GGA-PBE predicts that PtCo₂Al₆ (P4/mmm, no. 123) (at 2 GPa) has a lattice constant a of 4.171 Å, a lattice constant c of 8.106 Å, a mass density of 5.592 g/cm3, a mean nearest-neighbour (NN) spacing of 2.464 Å, a shortest Al–neighbor distance in the first coordination shell of 2.452 Å and a distance from aluminum to the furthest atom in its first coordination sphere of 2.949 Å.

r2SCAN+rVV10 predicts that Se (C2/m) (remark: doubtful) has a N(E) within ~0.2 eV of EF of 0.105 states/eV per atom.

TPSS gives KScHf₂O₆ (Amm2, no. 38) (remark: doubtful) an effective mass of electrons of 2.02 mₑ.

GGA-PBEsol gives AgCrO₂ (silver chromium dioxide) (C2/m, no. 12) (biaxial ε∥ = -3%, (100) plane) a maximum site-projected spin moment of 2.640 μ_B, a strain energy of 17.00 meV per atom and a mean in-plane normal stress in the tension-positive convention of -7.707 GPa.

r²SCAN gives RhCo₆Ni₅ (P3m1, no. 156) a N(E) within ~0.4 eV of EF of 0.915 states/eV per atom, a spin polarization near EF of -66.06 % and a maximum site-projected spin moment of 1.976 μ_B.

PET-OMat-S (machine-learned potential) predicts that anatase-type tin(IV) oxide (I4₁/amd, no. 141) has an average volume per atom of 14.2 Å^3/atom. Experiment gives SnO2 (P42/mnm) a volume of 11.92 Å³/atom (diffraction).

r²SCAN gives wurtzite ZnO (P63mc) an average volume per atom of 11.9 Å^3/atom. As measured, it has a volume of 11.90 Å³/atom (293 K, diffraction).

GGA-PBEsol predicts that BaNi₂As₂ (C2/m, no. 12) (remark: doubtful: it includes the strain energy of another functional's geometry) has a formation energy from the elements of -0.67 eV/atom.

GGA-PBEsol gives Mg₅Zn₂O₇ (R3̄m, no. 166) a lowest q = 0 optical phonon frequency ν_opt (minus sign if imaginary) of 78.56 cm^-1.

HSE06 gives Al₂O₃ (aluminium oxide) (R3̄, no. 148) (biaxial ε∥ = -3%, (0001) plane) a computed electronic band gap of 8.06 eV. Experiment gives unstrained Al2O3 (phase not stated) a band gap of 8.8 eV (direct).

PET-MAD-S 1.6 (machine-learned potential) predicts that Zr₂TiN₃ (P2/m, no. 10) has a formation energy from the elements of -1.93 eV/atom.

WC predicts that an ultrathin sheet of W₄Te₃S₅ (biaxially strained in plane by -1.5%) (remark: doubtful) has a vacuum work function of 4.95 eV.